Simulation summary

1. TiPt2Ga [No. 194]: DFT-PBEsol energy of formation -0.8 eV per atom
2. ZnNbPt2 [P4/mmm], on the lattice of MgNbPt2: r2SCAN-L (remark: doubtful) mean Fermi velocity 5.687 10⁵ m/s
3. CdPbF6 [No. 148]: r2SCAN+rVV10 energy of formation -2.3 eV per atom
4. B19 MoPt, ε_biax = -2.4% in the (010) plane: DFT-HSE06 lowest optical phonon at the zone centre (negative if imaginary) 102.3 cm⁻¹
5. chalcopyrite silver aluminum diselenide, uniaxial strain ε = -2% along [100]: PET-OMAD-S (machine-learned potential) volume 24 Å³ per atom [experiment: unstrained AgAlSe2 (I-42d): volume = 23.83 Å³/atom (diffraction)]
6. FrRbK2OBr2 [No. 107]: rMS-RPBEl volume 40 Å³ per atom
7. AuPS2 [No. 8], uniaxial strain ε = +2.4% along [001]: r2SCAN+D3(BJ) (remark: without LO-TO splitting) top optical phonon 676 cm⁻¹
8. HfZr3C [No. 221]: BEEF-vdW density of states within about 0.2 eV of the Fermi level 1.176 states/eV per atom